Simulation summary

Task: estimate the PBE0@PBE result for In₂O₃ in C2/m.
Answer: calculated band gap 3.14 eV
In the lab, In2O3 (Ia-3) shows a band gap of 2.7 eV.

Q: What does PBEsol give for the (010) surface of Mg2ScSn3 in Cmmm (14.3 Å film)?
A: The surface energy is 0.56 J/m².

Q: What does r2SCAN give for BiSb₄Sc₅ in Immm?
A: The density of states within about 0.4 eV of the Fermi level is 0.167 states/eV per atom.

Task: estimate the PET-OMat-S (machine-learned potential) result for Br₂CaHg in R-3m (remark: doubtful: it relaxed to a cell whose proportions differ from the given one's by over 8%).
Answer: bulk modulus 5 GPa

Task: estimate the LDA result for Si substituting for Al (site 1 of 3) in In5Al3As8 in R3m (1 in 9) (remark: doubtful).
Answer: net spin moment of the cell 0.250 μB and largest spin moment on one atom 0.060 μB

Q: What does r2SCAN+rVV10 give for a neutral O interstitial in Ga2MnWO8 in Cmmm (24-atom cell, from the pure elements) (remark: doubtful: it includes the strain energy of another functional's geometry)?
A: The formation energy is 2.13 eV.

Q: What does LDA give for a neutral H interstitial in MgCd3Zn2O6 in Cm (24-atom cell, from the pure elements) (remark: doubtful: it includes the strain energy of another functional's geometry)?
A: The formation energy is -0.27 eV.

Q: What does HSE06 give for the neutral tellurium self-interstitial (Teᵢ) in Cd₆Se₅Te in Pmm2 (cell size N_atoms = 24)?
A: The calculated widest gap near the Fermi level is 0.975 eV and the calculated gap between filled and empty levels is 0.975 eV.

Q: What does PBEsol+SOC give for CeCuGe in P6₃/mmc?
A: The density of states within about 0.4 eV of the Fermi level is 2.704 states/eV per atom, the largest spin moment on one atom is 0.670 μB and the largest orbital moment on one atom, in size is 0.476 μB.
Experimentally, it has an ordered moment of 1.11 μB (for Ce, 1.5 K, neutron powder diffraction).

Q: What does PBEsol give for Cd₂HgSSe₂ in I-4m2?
A: The bulk modulus is 55 GPa.

Q: What does r2SCAN give for In2TaNbO8 in P2?
A: The hole mass (harmonic mean over directions) is 2.003 m_e, the shear modulus (Hill average) is 72.47 GPa, the Young's modulus (Hill average) is 192.5 GPa, the energy of mixing from InTaO4 and InNbO4 in the P2/c structure is -0.038 meV/atom, the Poisson's ratio (Hill average) is 0.328 and the longitudinal speed of sound in a polycrystal is 6.270 km/s.

Q: What does MACE-MPA-0 (machine-learned potential) give for Sb₂Sc₂YZr in I4mm (remark: without LO-TO splitting)?
A: The highest zone-center phonon is 229 cm⁻¹.

Q: What does optB88-vdW give for a (100)-oriented film of Co₃Pd₂Pt (thickness: approx. 11 Å, indexing: ordered cell, substitution: Ir for outermost Pd)?
A: The density of states within about 0.2 eV of the Fermi level is 1.285 states/eV per atom, the spin polarisation near the Fermi level is -50.95 % and the largest spin moment on one atom is 1.935 μB.

Q: What does AM05 give for a neutral vacancy on the tantalum sublattice (VTa) in Ge₂Ta in P3₁12 (cell size N_atoms = 27)?
A: The density of states within about 0.4 eV of the Fermi level is 0.327 states/eV per atom.

Task: estimate the PBEsol result for the (001) surface of Pt8In in I4/mmm (3.9 Å film).
Answer: work function 5.54 eV

Task: estimate the PBEsol result for As₃Nb₂P₅Ta₂ in P1.
Answer: volume 16.4 Å³ per atom

Q: What does HSE06 give for AsCdGeP in I2₁2₁2₁?
A: The volume is 23.9 Å³ per atom.

Q: What does HSE12s give for iodine incorporated on the tellurium sublattice (ITe) in 1T-HfTe₂ in P-3m1 (1 of 18 replaced)?
A: The density of states within about 0.4 eV of the Fermi level is 0.226 states/eV per atom.

Q: What does r2SCAN give for Ba₂BiO₂ScTe₃ in Cm?
A: The electron effective mass is 0.82 electron masses.

Task: estimate the HSE06 result for the (11-20) surface of CaMgCu2P2 in P-3m1 (3.9 Å film).
Answer: calculated smallest direct gap 0.966 eV

Task: estimate the PBEsol result for the (111) surface plane of Al₂Hf₆N in Fm-3m (15.0 Å slab).
Answer: calculated band gap 0.00 eV

Task: estimate the PBEsol result for a neutral vacancy on the germanium sublattice (VGe) (site 5 of 6) in Ge₅Si₂ in Imm2 (Ge-rich limit, 28-atom supercell) (remark: doubtful).
Answer: formation energy 2.36 eV

Task: estimate the r2SCAN result for TlCdCrCl6 in P312.
Answer: electron effective mass 1.70 electron masses

Q: What does optB86b-vdW give for tellurium incorporated on the bismuth sublattice (TeBi) in Bi₂O₁₀Se₃ in C2/c (1 of 4 replaced)?
A: The net spin moment of the cell is 1 μB and the largest spin moment on one atom is 0.405 μB.